Simulation summary

## spinel MgMn₂O₄ (I4₁/amd)
r²SCAN results
enthalpy of formation: -2.4 eV per atom

## kesterite Ag₂ZnGeS₄
HSE06 results
HSE06 Raman shift of the most intense line above 50 cm⁻¹: 367 cm-1
Raman scattering efficiency of the strongest peak above 50 cm⁻¹ (HSE06): 1370.8 10⁻⁹ per cm and steradian
sum of HSE06 scattering efficiencies of all Raman peaks above 50 cm⁻¹ excluding longitudinal optical phonons: 3412.6 10⁻⁹ per cm and steradian
area of the dominant Raman line normalised to that of the whole spectrum, from the HSE06 hybrid functional: 40 %
highest Γ-point phonon frequency without LO–TO splitting (HSE06): 381 cm-1

## LaNi₂GeH(170) surface (Cmcm), ISPIN = 1
r²SCAN results
remark: perhaps lowered by a distortion
surface energy per unit area: 1.1 J/m2

## KMgPO4·6H2O (Pmn21)
r2SCAN+rVV10 results
mean atomic volume: 9 Å^3/atom
experiment: volume 9.47 Å³/atom (diffraction)

## Nd₃TcO₇ (Amm2)
r²SCAN results
remark: 4f moments left out
largest site-resolved magnetic moment: 0.99 Bohr magnetons
magnetisation μ_0M: 0.00 T
FM stabilisation energy against the most favourable competing order: -24 meV per magnetic atom

## α-SnS(011) surface
r2SCAN+rVV10 results
surface energy per unit area: 0.4 J/m2

## Co₃(AsO₄)₂ (P2₁/c)
r2SCAN+U results
shear modulus G: 44 GPa
elastic modulus (E): 114 GPa

## Li6AgCd2 (R-3m), (02-21) surface
r²SCAN results
workfunction: 3.0 eV

## BiMgO₃(01-12) surface (R3)
r²SCAN results
remark: may be polar
surface energy per unit area: 0.7 J/m2

## GdHg₃(30-31) surface (P6₃/mmc)
r²SCAN results
workfunction: 3.8 eV

## LaPdGa₃ (I-4m2)
r2SCAN+rVV10 results
shear modulus G: 34 GPa
elastic modulus (E): 92 GPa

## ordered In₀.₅Ga₀.₅As₀.₅P₀.₅ (Cc)
the RPA on formation and cohesion (on r2SCAN's orbitals) results
RPA formation energy: -0.38 eV per atom
cohesive energy E_coh from ACFDT-RPA: 3.22 eV per atom

## Ti₄CN(111) surface (P2₁/c)
r²SCAN results
workfunction: 2.9 eV

## Fe₂Ni₅Al (I4/mmm)
r²SCAN results
volumetric mass density: 8.11 g/cc
energy above the lowest-energy combination of other phases: 23 meV/atom
energy of cohesion: 4.75 eV per atom
DOS(E_F): 0.60 per eV per atom

## BaCuTeF (P4/nmm)
r2SCAN+rVV10 results
magnetic moment: 0.0 μB/atom

## Sc₂Se₃(001) surface (Fddd)
r2SCAN+rVV10 results
surface energy per unit area: 0.6 J/m2

## CrB₄ (Im-3m)
r²SCAN results
enthalpy of formation: 0.7 eV per atom

## HfMnGe(11-20) surface (P-62m)
r²SCAN results
surface energy per unit area: 2.1 J/m2

## CuZn₂GaTe₄ (I-42m)
r2SCAN+rVV10 results
bulk modulus K: 55 GPa

## CuV₄O₁₁ (Cm)
r2SCAN+U results
remark: the magnetic order is undecided
magnetic moment: 0.1 μB/atom

## Cu₄ZrSe₄ (P2/m)
HSE06 results
calculated E_gap: 0.4 eV

## Hf₆ON (R-3)
r²SCAN results
mean atomic volume: 17 Å^3/atom

## Zr₅NiSb₃(0001) surface (P6₃/mcm), ISPIN = 1
r²SCAN results
workfunction: 3.3 eV

## La₃VO₆ (Cmc2₁)
r2SCAN+U results
calculated smallest direct band-gap energy E_g,dir: 1.38 eV